DFT results

Q: What does DFT-LDA give for orthorhombic SnO (No. 31) (-2% biaxial strain in the (010) plane)?
A: The lowest optical-branch frequency at the BZ center (negative for an imaginary mode) is 98.64 1/cm.

Q: What does HSE06@PBE give for an atomically thin sheet of MgPbO₂ (+4% biaxial strain in its plane)?
A: The EA is 2.56 eV.

Task: estimate the r2SCAN meta-GGA result for cubic KLaHf₂O₆ (No. 225).
Answer: modulus of rigidity (Hill average) 102.8 GPa, VRH Young's modulus 259.2 GPa, elastic stiffness constant C11 373.5 GPa, elastic stiffness constant C12 83.62 GPa and elastic stiffness constant C44 81.52 GPa

Q: What does CHGNet 0.3.0 (machine-learned potential) give for rhombohedral CaV₄O₈ (No. 166)?
A: The average volume per atom is 13.4 Å3/atom.

Task: estimate the DFT-LDA result for orthorhombic ordered Cd₀.₅Mg₀.₅S₀.₅Se₀.₅ (No. 25).
Answer: bulk modulus 59 GPa

Q: What does r2SCAN meta-GGA give for cubic As₂Sn₂O₇ (No. 227) (remark: doubtful)?
A: The electron effective mass is 0.41 m_e.

Q: What does r2SCAN meta-GGA give for tetragonal Sr₂PbTi₃O₉ (No. 123) (at 8 GPa) (remark: doubtful)?
A: The hole effective mass (harmonic mean over directions) is 1.378 m_e.

Q: What does MACE-MPA-0 (machine-learned potential) give for tetragonal LaTiAl₂O₆ (No. 123)?
A: The average volume per atom is 10.4 Å3/atom.

Q: What does PET-OMAD-S (machine-learned potential) give for orthorhombic Zr₂PtNi (No. 38) (+0.75% biaxial strain in the (001) plane)?
A: The average volume per atom is 17.6 Å3/atom.

Task: estimate the PET-OMAD-S (machine-learned potential) result for Ca2NCl (R-3m) (-2% uniaxial strain along [0001]).
Answer: strain energy 2.218 meV per atom and longitudinal stress in uniaxial tension (+) or compression (−) -1.900 GPa

Task: estimate the HSE06@PBE result for rhombohedral Mg₂AsI (No. 160) (-3% biaxial strain in the (0001) plane).
Answer: calculated minimum direct band gap 1.534 eV

Q: What does r2SCAN meta-GGA give for cubic Ni₃ZnO₄ (No. 223)?
A: The ΔHf is -1.10 eV/atom.

Q: What does DFT (PBE) give for orthorhombic GeHf₂O₆ (No. 21)?
A: The average volume per atom is 22.1 Å3/atom.

Task: estimate the r2SCAN meta-GGA result for orthorhombic W₂MoVS₈ (No. 25) (-0.75% biaxial strain in the (010) plane).
Answer: calculated bandgap energy 0.00 eV

Task: estimate the HSE06@PBE result for orthorhombic Nb₂O₅ (No. 55).
Answer: calculated minimum direct band gap 4.431 eV
In the lab, Nb2O5 (orthorhombic, Pbam) shows a band gap of 3.5 eV.

Task: estimate the DFT (PBEsol) result for cubic AuAgCd₂ (No. 225) (remark: doubtful).
Answer: density 12.08 g/cm^3

Task: estimate the HSE06 hybrid DFT result for trigonal Sc₄InBN₆ (No. 156).
Answer: calculated minimum direct band gap 1.733 eV

Task: estimate the r2SCAN meta-GGA result for orthorhombic Li₅PS₄Cl₂ (No. 38) (-0.75% uniaxial strain along [010]).
Answer: distance from Li to its farthest first-shell neighbor 2.706 angstrom

Task: estimate the r2SCAN meta-GGA result for Sn3N4 (I-43d).
Answer: electron effective mass 0.10 m_e

Task: estimate the DFT-LDA result for an atomically thin sheet of HfNbS₄ (-1% biaxial strain in its plane).
Answer: E_vac − EF 5.66 eV

Q: What does rev-vdW-DF2 give for trigonal HfSnS₂Se₂ (No. 156)?
A: The calculated minimum direct band gap is 0.865 eV.

Task: estimate the r2SCAN meta-GGA result for monoclinic MgVAsO₆ (No. 8) (+1.5% uniaxial strain along [001]).
Answer: strain energy 0.767 meV per atom and longitudinal stress in uniaxial tension (+) or compression (−) 1.566 GPa

Task: estimate the DFT (PBEsol) result for monoclinic Al₃PAsSb (No. 8) (+3% biaxial strain in the (001) plane) (remark: doubtful).
Answer: static relative permittivity 12.6

Task: estimate the revPBE+D3(BJ) result for a sheet of LaOBiS2 (+0.8% biaxial strain in its plane).
Answer: EA 4.25 eV

Task: estimate the rev-vdW-DF2 result for hexagonal HgF (No. 186).
Answer: average volume per atom 17.7 Å3/atom
In the lab, HgF (I4/mmm) shows a volume of 18.25 Å³/atom (diffraction).

Q: What does MACE-MPA-0 (machine-learned potential) give for monoclinic BiSb₆ (No. 12)?
A: The ΔHf is 0.04 eV/atom.

Q: What does PET-MAD-S 1.6 (machine-learned potential) give for rock-salt RbCl (Fm-3m)?
A: The average volume per atom is 36.2 Å3/atom.
In the lab, it shows a volume of 35.60 Å³/atom (diffraction).

Task: estimate the PET-OMAD-S (machine-learned potential) result for BaPdZnAs2 (C2/m).
Answer: lowest optical-branch frequency at the BZ center (negative for an imaginary mode) 39.27 1/cm

Q: What does r2SCAN+rVV10 give for Ga2TeSe (P63mc)?
A: The elastic stiffness constant C13 is 9.35 GPa, the elastic stiffness constant C33 is 32.64 GPa, the elastic stiffness constant C44 is 8.77 GPa and the ν_VRH is 0.241.

Task: estimate the r2SCAN+rVV10 result for Ga3V3P8 (P-6).
Answer: ΔHf -0.08 eV/atom

Task: estimate the EAM (force field) result for B2 MgAg (No. 221) (-1.5% biaxial strain in the (001) plane).
Answer: lowest optical-branch frequency at the BZ center (negative for an imaginary mode) 229.8 1/cm

Q: What does r2SCAN meta-GGA give for orthorhombic Ba₃ZrTi₂O₉ (No. 25) (at 3 GPa)?
A: The electron effective mass is 0.82 m_e.